r2SCAN meta-GGA run on RaMn₂As₂ (I4/mmm) finished: bulk modulus B0 = 49 GPa
r2SCAN meta-GGA run on V₃O₂Te₄ (C2/m) finished: density ρ = 5.07 g/cc, E_hull (compound itself excluded from the hull) = 173 meV atom⁻¹, cohesive energy Ec = 4.30 eV/atom, D(EF) = 0.42 per eV per atom
HSE06 hybrid DFT run on Cu₂HgGeSe₂S₂ (C2) finished: calculated smallest direct gap = 0.76 eV
r2SCAN+rVV10 with independent particles and HSE06's gap run on AgMgInTe₃ (Cm) finished: variation of the optical absorption onset with polarisation = 0.38 eV, independent-particle electronic dielectric constant = 7.32, theoretical maximum solar cell efficiency for a film 500 nm thick = 27.8 %, α at λ = 589 nm = 6.31 per μm
r2SCAN meta-GGA run on Sm₄IrTl (F4̄3m) finished: intrinsic resistivity at 300 K = 233.0 micro-ohm cm
HSE06 with independent particles, at 248 nm run on SrNi₂F₆ (P3̄1m) finished: Δn at 248 nm (HSE06 bands, for hν < direct Eg) = 0.011, index of refraction at λ = 248 nm (HSE06, if hν is below the direct bandgap) = 1.51
r2SCAN meta-GGA run on chalcopyrite CdSnP2 (I-42d) finished: lattice thermal conductivity along the c axis at 300 K (BTE, r2SCAN) = 17.71 W/(m K); vs experiment: thermal conductivity = 14 W/(m K) (chalcopyrite, 300 K)
AMSET without the carriers' screening of phonons (r2SCAN's bands fitted to HSE06's, with spin-orbit coupling) run on monoclinic Cu₂SiS₃ finished: polar optical phonon (POP) fraction of intrinsic electron scattering at 600 K = 73 %, n-type power factor anisotropy at 600 K (AMSET, best-axis peak over worst-axis value at the same doping) = 2.9, (S²σ)_max along the best-performing axis (n-type, T = 600 K, AMSET) = 14.4 μW/(cm K²), σ (AMSET, ne = 10¹⁹ cm⁻³, T = 600 K) = 36 S/cm, electron mobility at n = 10¹⁹ cm⁻³ and 600 K (AMSET) = 22 cm²/Vs
G₀W₀@r2SCAN run on CaPdIn₄ (Cmcm) finished: τe at 2 eV (G₀W₀) = 14.1 fs, electron inelastic mean free path λ at 2 eV in the G0W0 approximation = 7.3 nm, electron inelastic mean free path λ at 5 eV in the G0W0 approximation = 0.9 nm, G0W0 quasiparticle lifetime of holes 2 eV below the Fermi level = 7.7 fs, hot-hole inelastic mean free path λh at 2 eV from one-shot GW = 4.1 nm
r2SCAN meta-GGA run on ordered Hf₀.₅Zr₀.₅Fe₂ (F4̄3m) finished: largest site-resolved magnetic moment = 2.49 μB, magnetization = 0.96 T, magnitude of the spin polarization at the Fermi level = 6 %, energetic preference for ferromagnetism over the lowest-lying alternative ordering = 162 meV per magnetic atom
DFT (PBEsol) run on Dy2MgTiO6 (P21/c), window: 600 1400 finished: phonon frequency ω of the strongest Raman-active mode with 600 < ω < 1400 cm⁻¹ = 690 cm⁻¹, Raman scattering efficiency of the strongest peak in the 600–1400 cm⁻¹ range = 165.5 10⁻⁹ per cm and steradian, total Raman scattering efficiency in the 600–1400 cm⁻¹ range (excluding LO modes) = 166.9 10⁻⁹ per cm and steradian, fraction of the full spectrum's integrated Raman intensity due to the strongest line from 600 to 1400 cm⁻¹ = 24 %, highest Γ-point phonon frequency without LO–TO splitting = 690 cm⁻¹
r2SCAN+U run on (311̄)-oriented ordered Sr₀.₂₅Ca₀.₇₅O surface (C2/m) finished: ionization potential = 4.05 eV
HSE06 hybrid DFT run on NaAgGa₂O₄ (I4̄) finished: calculated smallest direct gap = 2.87 eV, density ρ = 5.17 g/cc, E_hull (compound itself excluded from the hull) = 26 meV atom⁻¹
AMSET without the carriers' screening of phonons (r2SCAN's bands fitted to HSE06's, with spin-orbit coupling) run on cubic ZnIn₂S₄, temperature: 900, bands: hse06, carriers: holes, doping: 19 finished: AMSET-calculated hole mobility μh at 900 K = 1 cm²/Vs, μh (AMSET, 900 K, second-best axis) = 1 cm²/Vs, Fröhlich scattering fraction for holes in the impurity-free crystal at 900 K = 94 %, polar optical phonon scattering rate of holes in the pure crystal at 900 K = 475.3 per ps, hole drift mobility μ computed using AMSET at a carrier density of 10¹⁹ cm⁻³ and 900 K = 1 cm²/Vs, p-type conductivity at p = 10¹⁹ cm⁻³ and 900 K (AMSET) = 2 S/cm
r2SCAN meta-GGA run on ZrMoN₂ (P6₃/mmc) finished: volume = 11.0 Å³ per atom
G0W0 with spin-orbit coupling run on rock-salt PbTe (Fm-3m) finished: calculated electronic band gap = 0.30 eV; vs experiment: band gap = 0.29 eV (NaCl type, at L)
r2SCAN+rVV10 run on ZrGeSb (P4/nmm) finished: magnetic moment = 0.00 μB/atom
r2SCAN+rVV10 run on (403̄)-oriented Nb₂PdTe₆ surface (C2/m) finished: WF = 4.95 eV
r2SCAN meta-GGA run on HfTa4B6 (Cmmm) finished: heat of formation = -0.92 eV/atom
r2SCAN, with independent particles run on Ba3Ir (P63/mcm) finished: extinction coefficient k of the film at 193 nm = 1.07, index of refraction of the film at 193 nm = 0.88, absorber thickness for OD = 3 at λ = 193 nm = 105 nm
r2SCANh run on Lu2W3O12 (Pbcn) finished: magnetic moment = 0.00 μB/atom
HSE06 hybrid DFT run on byströmite (MgSb₂O₆) finished: calculated smallest direct gap = 3.20 eV, calculated SOC-corrected band gap = 3.21 eV; vs experiment: optical gap = 4.3 eV (powder, optical)
Boltzmann equation in r2SCAN, with O's mass set to 79 run on forsterite (Mg₂SiO₄) (Pnma), temperature: 300, mass of: O, mass: 79.0 finished: average lattice thermal conductivity at 300 K (BTE, r2SCAN) with the atomic mass of one element changed = 6.61 W/(m K), lattice thermal conductivity along the most conductive direction at 300 K (BTE, r2SCAN, atomic mass of one element changed) = 8.93 W/(m K), lattice thermal conductivity along the least conductive direction at 300 K (BTE, r2SCAN, one element's atomic mass modified) = 4.11 W/(m K), lattice thermal conductivity anisotropy κ_max/κ_min at 300 K with one element's mass changed (BTE, r2SCAN) = 2.17, mean phonon thermal conductivity of the isotopically pure crystal at 300 K from the Boltzmann transport equation in r2SCAN, with the mass of one element altered = 6.70 W/(m K), average frequency-normalised phonon broadening at 300 K from Boltzmann transport in r2SCAN with a modified mass for one element = 1.83 %
r2SCAN+U run on GeV3O9 (P4212) finished: bulk modulus B0 = 29 GPa